rVV10 predicts that TiSnPtS6 (space group P3m1) (+1.8% shear strain between [1-100] and [11-20]) (remark: doubtful: the cells may differ in a second way, such as a distortion that only some of them made, so their differences needn't come from the stated change) has a calculated E_gap of 0.24 eV.
DFT-PBEsol gives alpha-germanium monotelluride (P = 1 GPa) (remark: doubtful) an average κL at 300 K of 4.869 W m-1 K-1, a basal-plane (⊥ c) lattice thermal conductivity at T = 300 K of 5.101 W m-1 K-1 and an isotropic average of the lattice thermal conductivity tensor at 300 K in the absence of isotopic disorder of 4.980 W m-1 K-1. Experimentally, GeTe (R3m) at ambient pressure has a thermal conductivity of 1.75 W/(m K) (polycrystal, 295 K, less the electrons' part, laser flash) and a thermal conductivity of 8 W/(m K) (300 K).
PBEsol0 predicts that Ca6ZrSe8 (space group Fm-3m) (at 4 GPa) has a volume per atom of 24.6 A^3/atom.
PET-MAD-S 1.6+D3(BJ) (machine-learned potential) predicts that orthorhombic AgCu2PS4 (space group Pmn2_1) has a volume per atom of 18.1 A^3/atom.
PET-OMAD-S (machine-learned potential) predicts that ZrNbSe4 (space group I-4m2) (-1% uniaxial strain along [001]) has an E_strained − E_unstrained of 0.505 meV/atom and a tension-positive uniaxial stress of -0.734 GPa.
BEEF-vdW gives orthorhombic In3AlAs2Sb2 (space group Cmm2) (+0.5% uniaxial strain parallel to [010]) (remark: doubtful: differences from other cells or methods may come from unequal k-meshes, smearings or other settings; without LO-TO splitting) a highest-frequency Γ mode without LO–TO splitting of 290 cm^-1.
DD-PBE0 gives trigonal CaZn5S4Se2 (space group P3m1) a calculated direct gap Eg,dir of 2.718 eV.
DFT-PBEsol predicts that orthorhombic Ca-Cd-Pd-Pt compound CaCd2PdPt (space group Cmcm) (remark: doubtful) has an electronic DOS in a window of about ±0.2 eV centered on the Fermi energy of 0.338 states/eV per atom.